## O12TeTl6 (R-3)
DFT (r2SCAN) results
density ρ: 9.91 g/cc
formation energy ΔE_cp relative to the most competing phases: -26 meV atom⁻¹
E_coh: 3.46 eV atom⁻¹

## Cl4Ge (I-43m)
r2SCAN+rVV10 results
magnetic moment per atom: 0.0 μB/atom

## β-AlNaO2
hybrid DFT (HSE06) results
calculated band-gap energy: 5.7 eV

## Ac2CuRbSe3Te (Cc)
DFT (r2SCAN) results
formation energy: -1.7 eV atom⁻¹

## B2Li2S5 (Cmcm)
an independent-particle absorption spectrum (r2SCAN, shifted to HSE06's gap) results
589 nm birefringence: 0.478
RI at 589 nm: 2.13
calculated energy of the absorption threshold above the fundamental gap: 0.19 eV

## K2Pd3Te4 (R-3m)
r2SCAN+rVV10 results
mean atomic volume: 31 Å³ per atom

## BiBr4Te2 (P-1)
hybrid DFT (HSE06) results
calculated band-gap energy: 1.4 eV

## Ge2InLiSe4 (C2/m)
hybrid DFT (HSE06) results
calculated band-gap energy: 0.4 eV

## GeInS3 (R-3)
r2SCAN+rVV10 results
density ρ: 4.23 g/cc
formation energy ΔE_cp relative to the most competing phases: -8 meV atom⁻¹
E_coh: 3.76 eV atom⁻¹

## Ba3AsBr3 (P2/m)
r2SCAN+rVV10 results
G-modulus: 13.6 GPa
Young's modulus: 34.3 GPa

## PbSi3O8 (Immm)
r2SCAN, averaged at 300 K results
avg. m_h*: 1.61 m0

## Ir2TaGa intermetallic (I4/mmm)
DFT (r2SCAN) results
magnetic moment per atom: 0.0 μB/atom

## lithium lutetium fluoride (LiLuF4) (I4_1/amd)
DFT (r2SCAN) results
density ρ: 5.66 g/cc
E_coh: 5.55 eV atom⁻¹
measured: LiLuF4 (scheelite, I41/a): density 6.186 g/cm³ (300 K)

## Na12Ti2SiS12 (P-421c)
DFT-LDA results
mean atomic volume: 21 Å³ per atom

## Cs4KLiGa2F12 (R-3m)
DFT (r2SCAN) results
magnetic moment per atom: 0.0 μB/atom

## strontium gallium nitride (Sr3Ga2N4) (Pnna)
DFT (r2SCAN) results
density ρ: 5.24 g/cc
formation energy ΔE_cp relative to the most competing phases: -9 meV atom⁻¹
E_coh: 4.15 eV atom⁻¹
measured: density 5.204 g/cm³ (orthorhombic, X-ray density)

## cadmium titanium tin oxide (Cd5Ti7SnO20) (P1)
hybrid DFT (HSE06) results
calculated minimum direct energy gap: 2.01 eV
calculated band-gap energy (incl. SOC): 1.74 eV

## cesium palladium phosphide (CsPd4P2) (Cmmm)
DFT (PBE) results
density ρ: 6.63 g/cc
formation energy ΔE_cp relative to the most competing phases: 32 meV atom⁻¹
E_coh: 3.68 eV atom⁻¹
density of states at the Fermi level: 0.58 per eV per atom

## LiBa2Cd intermetallic (Fm-3m)
DFT-LDA results
density ρ: 4.68 g/cc
density of states at the Fermi level: 1.03 per eV per atom

## gadolinium nickel oxide (GdNiO3) (R-3c)
DFT (r2SCAN) results
formation energy: -2.4 eV atom⁻¹

## F6KLiSi (P-31c)
r2SCAN+rVV10 results
magnetic moment per atom: 0.0 μB/atom

## KZrSnF7 (Cmcm)
r2SCAN+rVV10 results
remark: without LO-TO splitting
highest-frequency Γ mode without LO–TO splitting: 577 1/cm

## rubidium chromium chloride (Rb2CrCl6) (I4/mmm)
r2SCAN+rVV10 results
calculated minimum direct energy gap: 0.13 eV

## HgIn2Se4 (P21/m)
HSE06+D3 results
calculated band-gap energy: 0.9 eV
measured: HgIn2Se4 (I-4): band gap 1.58 eV (experimental column of Table 2)

## NaCdP (P4/nmm)
r2SCAN+rVV10 results
mean atomic volume: 22 Å³ per atom

## Li3RaHg2 intermetallic (P6/mmm)
DFT (r2SCAN) results
formation energy: -0.3 eV atom⁻¹

## TlZrS2 (R-3m)
DFT (r2SCAN) results
mean atomic volume: 26 Å³ per atom

## Ga2GeI8 (C2/m)
hybrid DFT (HSE06) results
calculated minimum direct energy gap: 2.61 eV

## SrCd5Zn2 intermetallic (Immm)
DFT (r2SCAN) results
density ρ: 7.15 g/cc
formation energy ΔE_cp relative to the most competing phases: 37 meV atom⁻¹
E_coh: 1.45 eV atom⁻¹
density of states at the Fermi level: 0.40 per eV per atom

## actinium copper germanide (Ac3Cu2Ge4) (C2/m), (40-1) face
DFT (r2SCAN) results
surface energy per unit area: 0.9 J/m2

## barium sulfide (BaS2) (C2/c)
hybrid DFT (HSE06) results
static relative permittivity: 9

## As2Be2Te (P222_1)
DFT (r2SCAN) results
density ρ: 4.59 g/cc
formation energy ΔE_cp relative to the most competing phases: 111 meV atom⁻¹
E_coh: 3.34 eV atom⁻¹